DFT results

Ta2Cr2TiC5 (I4/mmm) was studied in SevenNet-l3i5 (machine-learned potential), where its stiffness matrix element C44 equals 99.39 GPa, its νH equals 0.264, its isotropic aggregate VP equals 7.018 km s⁻¹, its aggregate shear-wave velocity VS equals 3.973 km s⁻¹ and its Debye temperature ΘD from the average sound velocity equals 607.5 K. Within PBE+D3(BJ), ReMoS2Se2 (P3m1) is found to have a DOS within ~0.2 eV of EF of 0.476 states/eV per atom. Within PBE, TiHf3B4 (Cmmm) (at p = 3 GPa) is found to have a DOS within ~0.2 eV of EF of 0.521 states/eV per atom. CdAsTe3 (C2/m) (constrained to the CdPTe3 lattice) was studied in optB88-vdW (remark: doubtful), where its DOS within ~0.2 eV of EF equals 0.303 states/eV per atom. Within PBE, RuHfSr3O7 (I4mm) (biaxial ε∥ = -0.8%, (001) plane) (remark: doubtful) is found to have a DOS within ~0.4 eV of EF of 0.239 states/eV per atom. Within MACE-MPA-0 (machine-learned potential), HfZrO4 (P21/m) is found to have a cell volume per atom of 12.1 A^3/atom. Within PBE, MgGeO3 (I4/mcm) is found to have a cell volume per atom of 9.9 A^3/atom. In the lab, MgGeO3 (C2/c) shows a volume of 10.88 Å³/atom (293 K, diffraction). Within optB86b-vdW, In2TeSe (R3m) (remark: without LO-TO splitting) is found to have a top zone-centre optical mode of 204 cm⁻¹. Pt4ZrLu (F-43m) was studied in PBEsol, where its cell volume per atom equals 17.4 A^3/atom. Within r2SCAN, barium hydride (P63/mmc) is found to have a total energy with respect to the Pnma structure of 24.27 meV per atom. Within PBEsol, CoRhRu2 (Pmm2) (biaxial ε∥ = +1%, (001) plane) is found to have a cell volume per atom of 12.8 A^3/atom. Within HSE06@PBE, AlRbSiO4 (P63) is found to have a calculated bandgap of 6.23 eV. Within PET-OMAD-S (machine-learned potential), TiMoS4 (P-6m2) (remark: doubtful: it includes the strain energy of another functional's geometry) is found to have a formation enthalpy of -1.09 eV/atom. Mo3WS8 (P-6m2) (biaxial ε∥ = -2.4%, (0001) plane) was studied in optB88-vdW, where its calculated smallest valence-to-conduction band gap at the same k-point equals 1.682 eV. NiPtFe (P3m1) was studied in r2SCAN, where its DOS within ~0.2 eV of EF equals 0.800 states/eV per atom, its mean Fermi speed equals 4.300 10⁵ m/s, its degree of spin polarisation around EF equals -58.49 % and its largest atomic spin magnetic moment equals 3.108 μB. Within LDA, Li5AgCl6 (C2/m) (-2% biaxial strain in the (010) plane) is found to have a longest Cl–neighbour distance in the first coordination sphere of 2.641 Å and an out-of-plane strain ε⊥ for the (010) orientation of 1.780 %.